DFT results

Within PBEsol, monoclinic SnSi7C8 (Pm, No. 6) is found to have an a-axis length of 5.447 Å, a unit cell dimension b of 3.141 Å and a unit-cell parameter c of 10.30 Å.

Bismuth substituting for germanium (site 3 of 4) in monoclinic Si2CGe (Cm, No. 8) (1 out of 8) was studied in PBE, where its a-axis length equals 13.58 Å, its unit cell dimension b equals 3.377 Å, its unit-cell parameter c equals 12.31 Å, its average distance from the impurity site to the 4 nearest atoms equals 2.711 Å and its atomic volume change ΔΩ/Ω_0 equals 1.325 %.

Within r²SCAN, yttrium orthoaluminate perovskite is found to have an a-axis length of 5.326 Å, a unit cell dimension b of 7.378 Å and a unit-cell parameter c of 5.180 Å. In the lab, it shows a = 5.329, b = 7.37, c = 5.178 Å (single crystal, single-crystal X-ray diffraction, on the paper's own axes).

Within PBE, V substituting for Sn in CdSnTe3 (R3m) (1 in 7) is found to have an a-axis length of 4.374 Å, a unit-cell parameter c of 27.86 Å, an average distance from the impurity site to the 6 nearest atoms of 2.753 Å and an atomic volume change ΔΩ/Ω_0 of -0.350 %.

trigonal SnSSe (P3m1, No. 156) was studied in PBE+D3(BJ), where its a-axis length equals 3.749 Å, its unit-cell parameter c equals 17.69 Å, its density equals 5.317 g/cm3, its nearest-neighbor distance averaged over all atoms equals 2.639 Å and its average layer spacing d_avg equals 5.895 Å.

Boron substituting for carbon in rhombohedral TiTaC2 (R-3m, No. 166) (1 out of 14) was studied in PBEsol, where its a-axis length equals 3.105 Å, its unit-cell parameter c equals 15.15 Å, its average distance from the impurity site to the 6 nearest atoms equals 2.221 Å and its atomic volume change ΔΩ/Ω_0 equals 0.655 %.

Within PBEsol, rhombohedral Si5CGe4 (R3m, No. 160) is found to have an a-axis length of 3.763 Å, a unit-cell parameter c of 46.37 Å, a density of 3.880 g/cm3, a nearest-neighbor distance averaged over all atoms of 2.242 Å and a shortest interatomic contact of 1.898 Å.

Within r²SCAN, Sr substituting for Th (14-fold site) in Th3Al2 (P4/mbm) (1 in 18) (remark: doubtful: the cell's symmetry or starting geometry may have kept it from a lower structure) is found to have an a-axis length of 8.584 Å, a unit-cell parameter c of 3.791 Å, an average distance from the impurity site to the 14 nearest atoms of 3.703 Å and an atomic volume change ΔΩ/Ω_0 of 1.336 %.

rhombohedral CdSiAs2 (cadmium silicon arsenide) (R3m, No. 160) was studied in PBEsol, where its a-axis length equals 4.099 Å, its unit-cell parameter c equals 20.28 Å, its density equals 4.902 g/cm3, its nearest-neighbor distance averaged over all atoms equals 2.411 Å and its shortest interatomic contact equals 2.287 Å. Measurements on CdSiAs2 (chalcopyrite, I-42d) find a density of 5.12 g/cm³ (from lattice constants).

rhombohedral Pb2SSe (R-3m, No. 166) was studied in PBEsol, where its a-axis length equals 4.239 Å, its unit-cell parameter c equals 20.76 Å, its density equals 8.104 g/cm3, its nearest-neighbor distance averaged over all atoms equals 2.978 Å and its shortest interatomic contact equals 2.958 Å.

Within r²SCAN, manganese substituting for rhenium in orthorhombic ThReB4 (Cmmm, No. 65) (1 out of 4) (remark: doubtful: a missing or small moment may come from starting with too little spin, or none) is found to have an a-axis length of 7.454 Å, a unit cell dimension b of 9.549 Å, a unit-cell parameter c of 3.707 Å, an average distance from the impurity site to the 11 nearest atoms of 2.408 Å and an atomic volume change ΔΩ/Ω_0 of -1.405 %.

Indium substituting for zinc in orthorhombic MgZnO2 (Cmmm, No. 65) (in-plane biaxial strain of +1.6%, (001)-oriented ({001} in the tetragonal setting), 1 of 8 sites doped) was studied in PBE, where its a-axis length equals 7.994 Å, its unit cell dimension b equals 8.017 Å, its unit-cell parameter c equals 3.308 Å, its average distance from the impurity site to the 4 nearest atoms equals 2.123 Å and its atomic volume change ΔΩ/Ω_0 equals 1.673 %.

Ge substituting for Al in Pt2CuAl (P4/mmm) (1 in 8) was studied in r²SCAN, where its a-axis length equals 3.960 Å, its unit-cell parameter c equals 3.526 Å, its average distance from the impurity site to the 12 nearest atoms equals 2.716 Å and its atomic volume change ΔΩ/Ω_0 equals 0.399 %.

WMoGe2Si2 (Amm2) was studied in PBE, where its a-axis length equals 4.640 Å, its unit cell dimension b equals 4.647 Å, its unit-cell parameter c equals 8.076 Å, its density equals 9.177 g/cm3, its nearest-neighbor distance averaged over all atoms equals 2.648 Å and its shortest interatomic contact equals 2.643 Å.

Within PBE, O substituting for N (site 3 of 3) in HfZr4N5 (R-3m) (6.67% O) is found to have an a-axis length of 3.241 Å, a unit-cell parameter c of 39.77 Å, an average distance from the impurity site to the 6 nearest atoms of 2.379 Å and an atomic volume change ΔΩ/Ω_0 of 0.150 %.

Ge2Si (P3m1) was studied in PBEsol, where its a-axis length equals 3.959 Å and its unit-cell parameter c equals 19.38 Å.